Q: What does PBE+D4 give for a freestanding sheet of GaSe?
A: The calculated VBM–CBM gap is 2.12 eV.

Q: What does PBE give for ZnIn6SnN8 (P3m1, #156) (on the lattice of ZnIn6GeN8)?
A: The calculated VBM–CBM gap is 0.00 eV.

Q: What does PBEsol+U give for HfTiSi2O8 (Immm, #71)?
A: The conduction-band effective mass is 0.76 m_0.

Q: What does PET-MAD-S 1.6 (machine-learned potential) give for Sn3S2Se (P-3m1) (+0.5% uniaxial strain along [11-20])?
A: The strain energy Es is 0.107 meV/atom and the uniaxial stress (tension positive) is 0.279 GPa.

Task: estimate the LDA result for YScP2 (P4/mmm, #123) (remark: without LO-TO splitting).
Answer: highest optical phonon frequency at Γ 348 cm⁻¹

Task: estimate the vdW-DF-cx result for Mn3Co3Ge2 (Amm2, #38).
Answer: net magnetic moment μ 0.97 μB/atom

Task: estimate the PBE result for Si2GeSn (R3m, #160) (-0.5% uniaxial strain along [0001]).
Answer: unit-cell edge length a 4.118 Å, unit cell dimension c 20.25 Å, ρ 4.147 g/cm3, average distance from each atom to its closest neighbor 2.472 Å, distance from germanium to the closest atom in its first coordination shell 2.410 Å and d_max from Ge to its first coordination shell 2.591 Å

Task: estimate the PBE result for AlP (P63mc, #186) (on the lattice of AlAs).
Answer: elastic stiffness coefficient c33 118.7 GPa and elastic stiffness coefficient c44 37.16 GPa

Q: What does PBEsol give for RuNiAl2 (P4/mmm, #123)?
A: The ρ is 7.125 g/cm3, the average distance from each atom to its closest neighbor is 2.530 Å, the unit-cell edge length a is 4.070 Å, the unit cell dimension c is 3.007 Å and the ⟨d⟩ from the Ni site to its 8 NNs is 2.530 Å.

As measured, AlCu (C2/m) has a volume of 14.03 Å³/atom (diffraction).
Task: estimate the r2SCAN result for AlCu (Pmmn, #59).
Answer: volume per atom 13.2 Å³ per atom

Task: estimate the SCAN result for TiHfCN (Cm, #8).
Answer: D(E) averaged from about 0.2 eV below to about 0.2 eV above EF 0.299 states/eV per atom

Task: estimate the PBEsol result for PdPt3 (R-3m) (on the lattice of PdNi3).
Answer: average distance from each atom to its closest neighbor 2.507 Å and ⟨d⟩ from the Pt site to its 12 NNs 2.547 Å

In the lab, Fe2P (P-62m) shows a volume of 10.77 Å³/atom (diffraction).
Q: What does PBE give for Fe2P (Fm-3m)?
A: The volume per atom is 12.0 Å³ per atom.

Q: What does MACE-MPA-0 (machine-learned potential) give for alpha-Si3N4 (+2% biaxial strain in the (0001) plane)?
A: The strain energy Es is 12.52 meV/atom and the average in-plane stress (σxx + σyy)/2 (tensile > 0) is 9.252 GPa.

Q: What does PBEsol give for a sheet of ZrPI (remark: doubtful)?
A: The electron affinity is 4.80 eV.

Q: What does GFN1-xTB (tight binding) give for SnGeSi12 (R3m, #160) (+0.75% biaxial strain in the (0001) plane)?
A: The strain energy Es is 1.216 meV/atom and the average in-plane stress (σxx + σyy)/2 (tensile > 0) is 1.177 GPa.

Q: What does mBJ give for ScAl5N6 (C2/m, #12)?
A: The calculated direct gap Eg,dir is 4.211 eV.

Q: What does r2SCAN give for CsRbClI (P4mm, #99) (-3.6% biaxial strain in the (001) plane, other dimensions held) (remark: doubtful)?
A: The hole conductivity effective mass (directional harmonic mean) is 1.129 m_0.

Experiment gives unstrained SiO2 (amorphous, fused silica) a band gap of 9.0 eV (298 K).
Task: estimate the HSEsol result for α-cristobalite SiO2 (P41212) (+3.6% biaxial strain in the (001) plane).
Answer: calculated VBM–CBM gap 7.20 eV

Q: What does rSCAN give for MgCd2Se3 (P3m1, #156) (P3m1 order with 17% unlike pairs) (remark: doubtful: it includes the strain energy of another functional's geometry)?
A: The energy relative to the P3m1 ordering with 33% unlike pairs is -0.179 meV/atom.

Task: estimate the HSE06@PBE result for InGaAlP3 (P3m1, #156) (-1% biaxial strain in the (0001) plane).
Answer: calculated direct gap Eg,dir 2.025 eV

Q: What does PBE give for MnFePt2 (I-4m2, #119) (remark: not the ground state)?
A: The ΔHf is -0.22 eV atom⁻¹.

Task: estimate the HSE06 result for Cs2PdC2 (P-3m1, #164).
Answer: calculated VBM–CBM gap 2.49 eV

Task: estimate the PBE result for a sheet of Ti2SSe3 (on the lattice of Sn2SSe3).
Answer: ionization potential 5.84 eV

Task: estimate the PBEsol result for PbSi5N8 (I-4, #82).
Answer: ΔHf -0.71 eV atom⁻¹

Q: What does PBEsol give for CsRbI2 (P-3m1, #164)?
A: The bulk elastic modulus is 10 GPa.

Task: estimate the PBEsol result for Pb2ZrSnO6 (Amm2, #38) (-2% biaxial strain in the (001) plane).
Answer: hole conductivity effective mass (directional harmonic mean) 0.592 m_0 and average in-plane stress (σxx + σyy)/2 (tensile > 0) -4.399 GPa

Task: estimate the PBEsol result for Ag2InSn (P3m1) (+1.6% biaxial strain in the (0001) plane).
Answer: calculated VBM–CBM gap 0.00 eV

Q: What does PBEsol give for InAl5N6 (P3m1, #156) (at 10 GPa)?
A: The calculated VBM–CBM gap is 1.50 eV.

As measured, Ba3MgNb2O9 (P-3m1) at ambient pressure has a volume of 13.64 Å³/atom (diffraction).
Q: What does PET-OMat-S (machine-learned potential) give for 1:2 ordered perovskite Ba3MgNb2O9 (at 7.5 GPa)?
A: The volume per atom is 13.5 Å³ per atom.

Q: What does PBEsol give for Pb5CdSe6 (C2/m, #12)?
A: The ⟨d⟩ from the Se site to its 6 NNs is 3.017 Å.

Task: estimate the PBE result for SnSi2 (Fm-3m, #225).
Answer: volume per atom 23.8 Å³ per atom